DFT results

Q: What does BLYP give for BaNiF4 [Cmc21]?
A: The spin moment of Ni is 1.59 μB.
Experimentally, it has an ordered moment of 2 μB (for Ni, approximate; moments along b axis).

Task: estimate the mTASK result for CdP4 [P21/c] (on the r2SCAN structure).
Answer: calculated band gap 1.21 eV
Measurements on CdP4 (P21/c) find a band gap of 0.91 eV.

Q: What does r²SCAN give for zincblende InP?
A: The isotropic shear modulus is 34.3 GPa, the isotropic Young's modulus is 88.3 GPa, the isotropic Poisson's ratio is 0.285, the elastic constant C11 is 98.1 GPa, the elastic constant C12 is 53.5 GPa and the elastic constant C13 is 53.5 GPa.
Experiment gives it a shear modulus of 34 GPa, a Young's modulus of 92 GPa (zincblende, single crystal, 300 K, any direction within (111) plane, derived from measured elastic constants, ultrasound velocity), a Poisson's ratio of 0.369 (zincblende, single crystal, 300 K, stress and transverse strain within {111} plane, from measured elastic constants, ultrasonic wave velocities), a C11 of 101.1 GPa (zincblende, 300 K) and a C12 of 56.1 GPa (298 K).

Task: estimate the HSE06+D3 result for rhombohedral Bi2Se3 [R-3m].
Answer: bulk modulus 46 GPa
In experiments on it, the bulk modulus is 53 GPa (rhombohedral tetradymite, 300 K, high-pressure powder XRD).

Q: What does vdW-DF2 give for Ba2GaSe4 [P21/c]?
A: The volume is 33.9 Å³/atom.

Q: What does vdW-DF-cx give for L12 AuCu3?
A: The longitudinal speed of sound is 4.34 km/s, the transverse speed of sound is 2.08 km/s and the Debye temperature is 293 K.
In the lab, it shows a Debye temperature of 285 K (calorimetric, low-temperature limit).

Q: What does optB88-vdW give for wurtzite OZn?
A: The lattice constant a is 3.262 Å and the lattice constant c is 5.278 Å.
When it is measured, a = 3.25, c = 5.2 Å.

Q: What does OFR2 give for Cr2AlC MAX phase [P63/mmc]?
A: The energy of formation is -0.23 eV/atom.